Within r²SCAN ΔSCF with a full core hole, the Si(NH)–O–Si dimer capped with Cl (left) and NH$_{2}$ (right) at a strain of +2% is found to have a N 1s core-level shift of -0.26 eV and a Si 2p CLS (right atom) of 1.37 eV. Within r²SCAN, Li$_{2}$Mg$_{3}$S$_{4}$ (R$\bar{3}$m) is found to have a volume of 16.7 Å^3/atom. Within r²SCAN+rVV10, a (001) slab of NaAg$_{2}$TaS$_{4}$ (I$\bar{4}$2m) is found to have a semi-local DFT ionization potential (IP) of 6.37 eV and an electron affinity E$_{ea}$ calculated with a semilocal XC functional of 4.31 eV. ⅔ CN + ⅓ Sb on the Si face of 3C-SiC(111) was studied in GGA-PBEsol, where its surface grafting energy equals 0.415 eV per site. Within r²SCAN, LaIrSi$_{3}$ (I4mm) is found to have a ΔE$_{f}$ of -0.89 eV atom⁻¹. Within GGA-PBE, ThNi (Pnma) is found to have a volume of 21.6 Å^3/atom. In the lab, ThNi (Pnma) shows a volume of 21.84 Å³/atom (diffraction). Within r²SCAN, TmPaO4 (P4/mmm) (remark: 4f moments left out) is found to have a total magnetic moment per atom of 0.00 Bohr magnetons per atom. Li$_{3}$AgCl$_{4}$ (P$\bar{4}$3m) was studied in r²SCAN, where its total magnetic moment per atom equals 0.00 Bohr magnetons per atom.